First-principles data

Bi2 Rh2 S1 Se1 (#4) by r2SCAN meta-GGA (remark: doubtful) → hole eff. mass (directional harmonic avg.) 0.337 m0
As1 Ga4 N1 P2 (#160), at 6 gigapascals by HSE06 hybrid DFT → density of electronic states g(E) within roughly 0.2 eV on either side of the Fermi level 0.024 states/eV per atom
niobium monoxide (#221), at 7.5 gigapascals by r2SCAN+D3(BJ) → cell volume per atom 12.1 Å3/atom; vs measured: NbO (Pm-3m) at ambient pressure: volume = 12.44 Å³/atom (diffraction)
C6 Mo1 Nb1 Si4 (#156) by HSE12s → density of electronic states g(E) within roughly 0.4 eV on either side of the Fermi level 0.211 states/eV per atom, electron spin polarization in an energy window around EF 1.89 %, highest spin moment of any atom 0.298 μ_B
Al4 Cu1 Ni2 (#139) by DFT (PBEsol) → cell volume per atom 13.4 Å3/atom
aluminum nitride (#160) by HSE06 hybrid DFT → theoretical bandgap 5.10 eV; vs measured: AlN (wurtzite, P63mc): band gap = 6.2 eV (298 K)
Al4 Au1 Pd2 (#65) by PET-OMat-S (machine-learned potential) → B0 130 GPa
In1 O2 S1 Zr4 (#187) by DFT (PBEsol) → ΔEf -1.75 eV/atom
F6 Na1 Rb2 Tl1 (#148), -0.75% biaxial strain parallel to (0001) by r2SCAN meta-GGA → cell length a 6.183 Å, lattice parameter c 15.29 Å, mass per unit volume 5.042 g cm⁻³, mean nearest-neighbour (NN) spacing 2.329 Å, shortest Na–X distance (X in the first shell) 2.232 Å, distance from Na to its farthest first-shell neighbor 2.232 Å
ZnSiN2 (I-42d), at 15 GPa by GLLB-SC → theoretical min. direct gap 5.751 eV
MgZnTe2 (P-4m2), -2.25% biaxial strain in the (001) plane by DFT-LDA → cell volume per atom 29.5 Å3/atom
Cu3 Ir1 (#194) by MACE-MPA-0 (machine-learned potential) → lowest zone-centre optic mode frequency (negative when imaginary) 62.57 cm⁻¹